DFT results

Within HSE06, Hg5Sn2F12 (P-1) is found to have a calculated band gap of 2.64 eV.
Within anisotropic Eliashberg theory in PBEsol, SrAgAu4 (F-43m) is found to have a T_c (aniso. Eliashberg) of 0.0 K.
Within PBEsol with the coupling to phonons, Zr3CdN (Pm-3m) is found to have an electronic specific heat coefficient γ of 11.19 mJ/(mol K²).
Zn2NF (Pmc2_1) was studied in r2SCAN+rVV10, where its mean atomic volume equals 13.0 Å³/atom.
Within HSE06, on the structure from r2SCAN, of the electrons alone, at long wavelengths, RbLu2F7 (Cmmm) is found to have a n (HSE06) of 1.445 and a Δn (HSE06) of 0.010.
When ZnWO4 (P2/c) is measured, the formation enthalpy is -2.12 eV/atom (298 K). ZnWO4 (C2/m) (spin-unpolarized) was studied in r2SCAN, where its formation energy from the elements equals -2.11 eV per atom.
Au3Cd (I4/mmm) was studied in r2SCAN, where its electrical resistivity of a square nanowire 8 nm wide at 300 K (r2SCAN) equals 15.4 uOhm cm.
In the lab, LaCuO3 (P4/mmm) shows a volume of 11.59 Å³/atom (diffraction). Within r2SCAN, LaCuO3 (Pnma) is found to have a mean atomic volume of 12.6 Å³/atom.
Within r2SCAN, LaYAu (Pnma) is found to have a formation energy from the elements of -0.64 eV per atom.
K3Au3P2 (R-3m) was studied in r2SCAN+rVV10, where its calculated band gap equals 1.30 eV.
Within HSE06+D3, GaTeCl (Pnnm) is found to have a calculated band gap of 3.03 eV.
BeGa2Se4 (I-42m) was studied in G0W0 with spin-orbit coupling, where its calculated band gap equals 2.68 eV.
Within r2SCAN, Rb2YbBeI6 (Cmc2_1) is found to have a crystallographic density D_x of 4.19 g/cm3, a ΔE vs. competing phases of 47 meV atom⁻¹ and an atomization energy per atom of 2.88 eV per atom.
Li3H2F (Cmcm) was studied in r2SCAN (remark: without LO-TO splitting), where its highest-frequency Γ mode without LO–TO splitting equals 1138 cm⁻¹.
Within r2SCAN, Na3MoO3F3 (R3) is found to have a crystallographic density D_x of 3.42 g/cm3, a ΔE vs. competing phases of -22 meV atom⁻¹ and an atomization energy per atom of 4.64 eV per atom.
Th2SnON (I-4m2) was studied in LDA, where its formation energy from the elements equals -2.24 eV per atom.